CuAl2-type Ta2Ni, (001) biaxial strain, ε = +3% by BEEF-vdW → density of states N(E) averaged over approximately EF ± 0.2 eV 1.000 states/eV per atom, strain-induced change in total energy 33.16 meV per atom, average in-plane stress (σxx + σyy)/2 (tensile > 0) 10.71 GPa
ZrRhPtAu (space group Pmmm) by r²SCAN → volume 16 A^3/atom
LaScAl2 (space group P4/mmm) by BEEF-vdW → min. optical phonon freq. at Γ (imag. as negative) 130.5 1/cm
GaAlN2 (space group P4/mmm), at 6 GPa by r²SCAN → min. optical phonon freq. at Γ (imag. as negative) 245.6 1/cm
GaAl2N3 (space group Imm2), [001] axis strained uniaxially by +0.75% by DD-r²SCANH → calculated band-gap energy 5.2 eV; vs experimental value: GaAl2N3 (alloy, P63mc): band gap 4.87 eV (film, optical transmittance and reflectance)
MgMnNi4Au2N2 (space group I4/mmm), (100) biaxial strain, ε = -1% by r²SCAN+rVV10 (remark: not the ground state) → calculated band-gap energy 0.0 eV
Ac2YTl3Te6 (space group C2/m) by GGA-PBEsol → calculated band-gap energy 0.8 eV
Ir5Pt (space group Cmmm), (001) biaxial strain, ε∥ = +2%, ε⊥ = 0 by HSE → density of states N(E) averaged over approximately EF ± 0.2 eV 0.848 states/eV per atom, strain-induced change in total energy 28.24 meV per atom, average in-plane stress (σxx + σyy)/2 (tensile > 0) 15.05 GPa
CaAg2In (space group P4/mmm) by vdW-DF-cx → density of states N(E) averaged over approximately EF ± 0.2 eV 0.463 states/eV per atom, modulus of rigidity (Hill average) 22.60 GPa, Young's modulus (Voigt–Reuss–Hill average) 60.11 GPa, stiffness matrix element C11 90.03 GPa, stiffness matrix element C12 37.47 GPa, stiffness matrix element C13 51.33 GPa
fcc Pt by GGA-PBEsol → volume 15 A^3/atom; vs experimental value: volume 15.09 Å³/atom (diffraction)
KBiTe2 (space group R3m), at 3 GPa by HSE → calculated band-gap energy 1.6 eV
GeBiSe3 (space group P-31m) by HSE06+D3(BJ) → volume 26 A^3/atom
TiTaPd2Si2 (space group Amm2) by GGA-PBEsol (remark: without LO-TO splitting) → ω_max(Γ) 336 1/cm
Ti2Se (space group P63/mmc) by revTPSS → density of states N(E) averaged over approximately EF ± 0.2 eV 0.584 states/eV per atom
MgLi2SnTe4 (space group I-4), under an applied pressure of 3 GPa by GGA-PBEsol → min. optical phonon freq. at Γ (imag. as negative) 18.53 1/cm
spinel CdIn2O4 (space group Fd-3m), +2% biaxial strain in the (110) plane by r²SCAN → strain-induced change in total energy 7.747 meV per atom, average in-plane stress (σxx + σyy)/2 (tensile > 0) 4.459 GPa
Mn2FeZn (space group P4/mmm) by PET-OMat-S (machine-learned potential) (remark: doubtful: it relaxed to a cell whose proportions differ from the given one's by over 8%; without LO-TO splitting) → ω_max(Γ) 259 1/cm
H2InBr5 (space group P1) by LDA (remark: doubtful: it includes the strain energy of another functional's geometry) → formation enthalpy -0.8 eV atom⁻¹
CsRbMg2Sb2 (space group P4mm) by r²SCAN → average high-frequency dielectric constant 6.607, mean long-wavelength refractive index 2.570
KAlS3 (space group Cmc21) by GGA-PBEsol → conduction-band effective mass 0.41 m_0
Ti2LiAl3 (space group Cmmm) by PET-OMat-S (machine-learned potential) → min. optical phonon freq. at Γ (imag. as negative) 183.0 1/cm
SiC (space group P3m1), [11-20] axis strained uniaxially by -3% by HISS → calculated band-gap energy 2.8 eV; vs experimental value: unstrained SiC (4H, P63mc): band gap 3.3 eV (indirect)
Zn5S3Te2 (space group C2), -3% uniaxial strain along [010] by LDA → volume 22 A^3/atom
PbB2SeS3 (space group C2) by WC → volume 19 A^3/atom
RuCo3Ni2 (space group P3m1) by GGA-PBEsol → stiffness matrix element C13 144.5 GPa, stiffness matrix element C33 441.5 GPa, stiffness matrix element C44 100.0 GPa, maximum spin magnetic moment on a single atom 1.725 μB, Poisson's ratio from the Hill-averaged bulk and shear moduli 0.298, aggregate compressional wave velocity VP 6.369 km/s
smithsonite (ZnCO3) (space group R-3c), at 4.5 GPa by TPSS → calculated lowest direct band-gap energy E_dir 4.908 eV
Pd3In2S2 (space group R-3m) by r²SCAN → formation enthalpy -0.6 eV atom⁻¹
In2Al2SbAs3 (space group P-4m2) by BEEF-vdW → formation enthalpy -0.3 eV atom⁻¹
Cd2Zn4S2TeSe3 (space group C2) by r²SCAN → average high-frequency dielectric constant 6.416, mean long-wavelength refractive index 2.533
Cu2CdPbS2Te2 (space group Fmm2), under an applied pressure of 2 GPa by HSE → volume 26 A^3/atom
KPN2 (space group Fd-3m) by HSE → min. optical phonon freq. at Γ (imag. as negative) -219.0 1/cm
MoPdSe4 (space group P21/c) by BEEF-vdW (remark: doubtful: the cell and its end members may not have kept one structure) → formation energy referenced to the Pbca phases of PdSe2 and MoSe2 -37.69 meV per atom